{"compound": "P2S7 (100) surface", "space_group": "P2_1/c", "system": "top layer S, then S, P, S, S and S, from the bulk band edges", "method": "HSE", "EA [eV]": 3.96}
{"compound": "Nb3Si2", "space_group": "P4/mbm", "system": "Nb and Si on each other's sites, charge: 0", "method": "r²SCAN", "antisite pair formation energy (nearby sites) [eV]": 4.29}
{"compound": "Y3Pd5", "space_group": "Cmcm", "system": "(110) surface, ending in Pd over Pd and 2 Y", "method": "r²SCAN", "displacement of surface palladium atoms away from the middle of the slab [Å]": -0.27}
{"compound": "wurtzite cadmium selenide (11-20) surface", "space_group": "P6_3mc", "system": "top layer CdSe, then CdSe, from the bulk band edges", "method": "r²SCAN+rVV10", "ionization potential (IP) [eV]": 5.95, "experimental value": "CdSe (P63mc): ionisation energy = 6.62 eV (photoemission)"}
{"compound": "La3BiO3", "space_group": "C2/m", "system": "neutral Bi vacancy, Bi-rich", "method": "r²SCAN", "energy of formation [eV]": 3.02}
{"compound": "Sr6PtN", "space_group": "C2/m", "method": "r²SCAN+rVV10", "E_exf [meV Å⁻²]": 50.0, "exfoliation energy E_exf [meV per atom]": 300, "Fermi-level DOS of the isolated layer [per eV per atom]": 0.62, "single-layer work function Φ [eV]": 2.68, "monolayer total magnetic moment [μB per formula unit]": 0.96}
{"compound": "skutterudite Co2Ge3S3 (11-20) surface", "system": "top layer half a layer of S, then Ge and, on the other side, top layer half a layer of S, then Ge2S2", "method": "r²SCAN", "mean specific surface energy [J m⁻²]": 1.31, "mean tensile surface stress averaged over in-plane directions [N/m]": 0.2}
{"compound": "tetragonal LaBiOS2 (001) surface", "system": "top layer S, then Bi", "method": "r²SCAN+rVV10", "azimuthally averaged tensile surface stress [N/m]": 0.0}